{"formula": "Mn2GaAlPb2", "sg": "P4mm", "xc": "SCAN", "remark": "doubtful: it includes the strain energy of another functional's geometry", "energy of formation [eV/atom]": 0.01}
{"formula": "Zn2HgS3", "sg": "P3m1", "case": "(0001) plane strained biaxially by +1%", "xc": "LDA", "mean electron mass [m_e]": 0.10}
{"formula": "ordered Ga0.75Al0.25N", "sg": "P3m1", "xc": "GW (G0W0 from PBE)", "calculated band gap [eV]": 3.60, "lab value": "Ga0.75Al0.25N (alloy, amorphous): optical gap = 4.1 eV (film, from transmission cutoff near 300 nm, UV-visible transmission)"}
{"formula": "Hf2Ni2Sn", "sg": "P4/mbm", "case": "+1.5% uniaxial strain along [100]", "xc": "MS2", "density of states within about 0.2 eV of the Fermi level [states/eV per atom]": 0.430}
{"formula": "TlLaSSe", "sg": "R3m", "xc": "r2SCAN", "mean electron mass [m_e]": 1.01}
{"formula": "Sb2Ge3O9", "case": "2D form, uniaxially strained in-plane by +1%, normal to a shortest lattice vector", "xc": "PBE0@PBE", "electron affinity [eV]": 1.43}
{"formula": "ordered Cd0.5Zn0.5Te", "sg": "R3m", "case": "(0001) plane strained biaxially by -3.6%, remaining dimensions unchanged", "xc": "bond-order (force field)", "remark": "without LO-TO splitting", "top optical phonon [cm-1]": 246}
{"formula": "AlSrGeH", "sg": "P3m1", "xc": "PBEsol", "lattice constant a [Å]": 4.232, "lattice constant c [Å]": 4.840, "density [g/cm³]": 4.164, "mean distance to the nearest neighbour [Å]": 2.122, "lab value": "a = 4.242 Å (295 K, powder X-ray diffraction)"}
{"formula": "ordered Ge0.8Si0.2", "sg": "C2/m", "case": "(100) plane strained biaxially by +0.8%", "xc": "PET-OMat-S (machine-learned potential)", "energy relative to the unstrained cell [meV/atom]": 1.256, "mean in-plane stress, positive in tension [GPa]": 1.089}
{"formula": "ordered HgS0.5Te0.5", "sg": "P3m1", "case": "using the Cd2STe cell parameters", "xc": "PBEsol", "mean distance to the nearest neighbour [Å]": 2.600, "mean distance from the Hg site to its 4 nearest neighbours [Å]": 2.676}
{"formula": "ordered SnSe0.4Te0.6", "sg": "R-3m", "case": "under uniaxial strain of +2.4% in the [0001] direction", "xc": "r2SCAN", "mean transverse strain [%]": -0.793}
{"formula": "Co6TiMgC2", "sg": "P4/mmm", "case": "under uniaxial strain of -1% in the [100] direction", "xc": "PBEsol", "volume [Å³/atom]": 10.2}